Simulation summary

Ta5AlSi2 (space group I4/mcm), neutral H_i, 32-atom supercell; r2SCAN+rVV10; DOS near EF (about ±0.4 eV): 0.257 states/eV per atom
Ga3Al2BAs6 (space group P1), Hg_Al (site 1 of 2), site fraction 1/4; LDA (remark: doubtful: it includes the strain energy of another functional's geometry); energy of substitution: 1.8 eV
MgPt2Zn2Ga2 (space group R-3m); SevenNet-0 (machine-learned potential); bulk modulus K: 88 GPa
La2CrIr3P4 (space group P-4m2), neutral Cr-on-P antisite (site 1 of 3), 30-atom cell; GGA-PBEsol (remark: not the ground state); DOS near EF (about ±0.4 eV): 0.541 states/eV per atom; electron spin polarization in an energy window around EF: 0.97 %; total magnetic moment per cell: 7.904 Bohr magnetons; maximum atom-resolved spin moment: 2.159 Bohr magnetons
CsSn2Br5 (space group I4/mcm); SevenNet-0+D3(BJ) (machine-learned potential); atomic volume: 34 A^3/atom; vs experiment: volume = 34.36 Å³/atom (diffraction)
HfCoSi (space group Pnma), (001) surface, 10.5 Å film; HISS; DOS near EF (about ±0.2 eV): 0.509 states/eV per atom
Ti4AuZn (space group P4/mmm), Nb_Ti (next to 8 Ti and 4 Zn), site fraction 1/16; GGA-PBEsol; DOS near EF (about ±0.4 eV): 0.812 states/eV per atom
K2NaLiTe2 (space group P-4m2); TASK; calculated E_gap: 4.9 eV
Ba2TiS3Se (space group Immm), (010)-oriented surface, 4.9 Å slab; HISS; calculated E_gap: 2.5 eV
FePd3Au (space group C2/c), neutral V_Fe, 30-atom supercell; r²SCAN; DOS near EF (about ±0.4 eV): 0.675 states/eV per atom; electron spin polarization in an energy window around EF: -47.10 %; total magnetic moment per cell: 21.3 Bohr magnetons; maximum atom-resolved spin moment: 3.579 Bohr magnetons
ZrTiSe4 (space group P2/m); vdW-DF-C09; DOS near EF (about ±0.4 eV): 0.266 states/eV per atom
Mg3ZrIr4 (space group Im-3m); HSE06; DOS near EF (about ±0.4 eV): 0.218 states/eV per atom
ScNbC2 (space group P6_3/mmc), (11-20)-oriented surface, 6.4 Å slab; r²SCAN; surface formation energy: 2.7 J m⁻²
Nb2Se3, 2D sheet; HSE06 (remark: doubtful); work function Φ: 5.3 eV
ZrCuSiP (space group P4/nmm); r²SCAN; lattice constant a: 3.577 Å; unit-cell parameter c: 9.511 Å; vs experiment: a = 3.567, c = 9.447 Å
CoPt2Ni4 (space group C2/m); GGA-PBEsol; atomic volume: 12 A^3/atom
InAlAsSb (space group Pmmn), neutral Al_Sb, 32-atom supercell; GGA-PBEsol; mean outward relaxation of the nearest neighbours around the defect: -0.118 Å; largest displacement of a host atom: 0.318 Å
SrMgPdSi2 (space group I-4m2), neutral Pd_Si, 25-atom simulation cell, with respect to the elemental phases; TM (remark: doubtful: it includes the strain energy of another functional's geometry); ΔEf: 0.5 eV
HfPt2 (space group I4/mmm); GGA-PBEsol; ΔHf: -1.0 eV atom⁻¹
RhPt3Pd3 (space group R-3), (0001)-oriented surface, 9.0 Å slab; GGA-PBEsol; surface formation energy: 1.8 J m⁻²
Sc6SiAs2Se3 (space group C2/m); r²SCAN; DOS near EF (about ±0.4 eV): 0.333 states/eV per atom
delafossite LaCuO2, vanadium replacing copper, site fraction 1/8; LDA (remark: doubtful: it includes the strain energy of another functional's geometry); energy of substitution: 0.4 eV
InSbTe2 (space group R-3m), (10-10)-oriented surface, 5.1 Å slab; HSE06; calculated E_gap: 0.0 eV
UBi (space group Fm-3m); r²SCAN; atomic volume: 35 A^3/atom; vs experiment: volume = 32.22 Å³/atom (diffraction)
Zr4VCN4 (space group I4mm), (110)-oriented surface, 6.8 Å slab; r²SCAN; work function Φ: 2.5 eV
Zn3S2Te (space group Imm2), neutral V_Zn (next to 3 S and 1 Te), 30-atom supercell; r2SCAN+D3(BJ) (remark: doubtful); total magnetic moment per cell: 0.432 Bohr magnetons; maximum atom-resolved spin moment: 0.079 Bohr magnetons
Mg4HfAg5 (space group P4/mmm), (101)-oriented surface, 12.5 Å slab; r2SCAN+SOC; DOS near EF (about ±0.2 eV): 0.468 states/eV per atom
PtNiZn3 (space group C2/c), (001)-oriented surface, 4.3 Å slab; vdW-DF-cx (remark: doubtful); DOS near EF (about ±0.2 eV): 0.493 states/eV per atom
Pd2Co2Ni2Si3 (space group Amm2); SOGGA; ΔHf: -0.6 eV atom⁻¹
Li2UTe3 (space group C2/m), (010)-oriented surface, 12.7 Å slab; GGA-PBEsol; CBM depth below vacuum: 4.2 eV
Heusler FeCo2Ge, Mo_Fe, site fraction 1/8; mBEEF; DOS near EF (about ±0.4 eV): 0.282 states/eV per atom; electron spin polarization in an energy window around EF: 9.30 %; total magnetic moment per cell: 46 Bohr magnetons; maximum atom-resolved spin moment: 3.099 Bohr magnetons
Li2Cu2TiS4 (space group I-42m); GGA-PBEsol (remark: without LO-TO splitting); maximum zone-center phonon frequency (no LO-TO splitting): 458 cm⁻¹